Computed values

At the r2SCAN+rVV10 level, Zn2SnGeP4 in I-4 shows a heat of formation of -0.27 eV/atom.
At the r2SCAN+rVV10 level, Cu₂HgS₂SnTe₂ in C2 shows a density of 6.33 g/cc, a formation energy with respect to competing phases of 52 meV atom⁻¹ and a cohesive energy of 3.21 eV/atom.
At the r2SCAN level, Mn₂S₄Si olivine(100) shows an IP of 5.86 eV.
At the r2SCAN+rVV10 level, La₅Pb₂Sn₂(401) in Cmce (remark: perhaps lowered by a distortion) shows a surface formation energy of 1.06 J m⁻².
According to r2SCAN, HfRu₂Zr in Fm-3m has an equilibrium crystal shape (ECS) elongation of 1, an equilibrium crystal shape (ECS) flatness of 1, a surface area fraction of the dominant form on the equilibrium crystal shape of 50 %, a surface energy weighted by Wulff facet area fractions of 2.48 J m⁻², a ΔEf (5 nm particle) of -0.463 eV/atom and an ECS sphericity of 0.97.
At the r2SCAN+rVV10 level, BiInTe₃ in P2₁/m shows a heat of formation of -0.23 eV/atom.
At the r2SCAN level, B₃BaLiS₆(10-1) in Cc (remark: may be polar) shows a surface formation energy of 0.35 J m⁻².
According to r2SCAN+rVV10, Sr₃(BO₃)₂ (strontium orthoborate) in R-3c has a volume per atom of 13.2 Å3/atom. In the lab, Sr3(BO3)2 (R-3c) shows a volume of 13.48 Å³/atom (diffraction).
At the HSE06 level, S₃SbTl₃ in R3m shows a computed lowest direct bandgap of 2.26 eV, a computed fundamental gap including spin–orbit effects of 1.97 eV, a density of 6.55 g/cc and a formation energy with respect to competing phases of -4 meV atom⁻¹. In experiments on S3SbTl3 (R3m), the band gap is 1.78 eV (optical spectroscopy).
According to r2SCAN+rVV10, anti-Ruddlesden–Popper Ba4As2O in I4/mmm has a B0 of 44 GPa.
According to r2SCAN, cubic barium stannate(211) in Pm-3m has a surface formation energy of 1.38 J m⁻².
According to r2SCAN, O₃Sr₂Zn(100) in Cmc2₁ has a surface formation energy of 0.71 J m⁻².
According to r2SCAN, cubic perovskite BaNbO3 in Pm-3m has a total magnetic moment per atom of 0.00 Bohr magnetons per atom.
At the r2SCAN+rVV10 level, L-FMg₂N shows a volume per atom of 10.8 Å3/atom. As measured, FMg2N (I41/amd) has a volume of 11.00 Å³/atom (diffraction).
According to r2SCAN+rVV10, SrIr2Ge2 in I4/mmm has a total magnetic moment per atom of 0.00 Bohr magnetons per atom.
According to r2SCAN, an isolated Be impurity in Ru₃Si in P4/mmm has a beryllium heat of solution of -0.95 eV, an enthalpy of dissolution per Be atom at saturation of 0.29 eV and a relaxation volume of the Be solute of -3.5 Å^3.
At the r2SCAN level, Ag4TeSe5 in I4/m shows a density of 7.24 g/cc, a formation energy with respect to competing phases of 16 meV atom⁻¹, a cohesive energy of 2.72 eV/atom and a total DOS at the Fermi energy of 0.45 per eV per atom.
According to r2SCAN, LiNd₄Se₅ in I4/m has a shear modulus of 36 GPa and a modulus of elasticity in tension of 92 GPa.
At the r2SCAN level, Sc20Si4CS16 in P-4 (no spin) shows a volume per atom of 18.3 Å3/atom.
According to r2SCAN+rVV10, Hf₂Pb in I4/mmm (nonmagnetic calculation) has a B0 of 110 GPa.
At the r2SCAN+rVV10 level, the (114) surface of HgGeSb2 in I-42d shows a surface formation energy of 0.55 J m⁻².
At the G₀W₀@r2SCAN (with r2SCAN's spin-orbit coupling added) level, VSbO4 in Pbcn shows a computed smallest direct gap from G0W0 with spin-orbit coupling of 3.63 eV and a computed G₀W₀+SOC gap difference Eg(direct) − Eg(fundamental) of 0.00 eV.
According to r2SCAN+rVV10, the (11-20) surface of InAsTe3 in R3m has a surface formation energy of 0.39 J m⁻².
At the r2SCAN level, the (11-20) surface of AuZn3 in P63/mmc shows a surface formation energy of 0.82 J m⁻².